Calculated properties

Crystal, Symmetry, System, Theory, Remark, Result, observed
trigonal MgLaCo2Sb2, "P-3m1, #164", -, PET-OMat-S (machine-learned potential), -, average volume per atom 20.3 A^3/atom, -
Cu2O, Imma, -, DFT-PBEsol, -, average volume per atom 12.5 A^3/atom, Cu2O (Pn-3m): volume = 12.97 Å³/atom (diffraction)
triclinic Fe3As2O8, "P-1, #2", +2% biaxial strain in the (001) plane, DFT-PBEsol, -, average volume per atom 12.6 A^3/atom, -
monoclinic CsRbAgAs, "P21/m, #11", on the lattice of CsRbAgSb, DFT-PBEsol, -, hole eff. mass (directional harmonic avg.) 1.746 mₑ, -
tetragonal Ga4NPAs2, "P-4m2, #115", -, TASK, -, optical absorption threshold at 10 per micron 2.240 eV; reflectivity at 589 nm 28.71 %; refractive index n (λ = 589 nm) 3.269; 589 nm extinction coefficient 0.344; refractive index n (λ = 193 nm) 2.201; 193 nm extinction coefficient 2.702, -
tetragonal Sc5Ga3, "P4/mmm, #123", -, DFT-r2SCAN, doubtful: it includes the strain energy of another functional's geometry, formation energy from the elements -0.50 eV atom⁻¹, "Sc5Ga3 (P63/mcm): formation enthalpy = -475 kJ/mol (give or take 0.021, by high-temperature direct synthesis calorimetry)"
orthorhombic NbV5, "Cmmm, #65", -1% biaxial strain in the (001) plane, DFT-r2SCAN, -, longest Nb bond length in the first coordination shell 3.067 angstrom; ε⊥ (normal to the (001) plane) 1.062 %, -
InP, -, +6.75% shear strain between [001] and [110], TASK, -, electron band mass 0.11 mₑ, "unstrained InP (zincblende, F-43m): electron mass = 0.078 m_e"
monoclinic KAgO2, "C2/m, #12", -, DFT-r2SCAN, -, electron band mass 0.89 mₑ, -
hexagonal Co4InNi, "P-6m2, #187", -, DFT-HSE06, doubtful, average volume per atom 14.1 A^3/atom, -
orthorhombic Ga6AlAsSb6, "Imm2, #44", -, PET-OMAD-S (machine-learned potential), -, formation energy from the elements -0.15 eV atom⁻¹, -
tetragonal Ni2AuIn, "P4/mmm, #123", -, DFT-PBEsol, -, average volume per atom 14.2 A^3/atom, -
monoclinic ordered NaSbSe0.5S1.5, "C2/m, #12", -, MS-B86bl, -, hole eff. mass (directional harmonic avg.) 1.047 mₑ, -
rhombohedral BaAgAl2, "R-3m, #166", -, DFT-HSE06, -, formation energy from the elements -0.22 eV atom⁻¹, -
triclinic C6H12N2S4, "P-1, #2", -, rVV10, -, arithmetic mean of the Voigt and Reuss shear moduli 8.07 GPa; Young's modulus E in the Hill approximation 21.26 GPa; median optical transition energy E_med 2.447 eV; VRH Poisson's ratio 0.318, -
In3Ga2P4As, I-4m2, -, DFT-PBEsol, -, hole eff. mass (directional harmonic avg.) 0.115 mₑ, -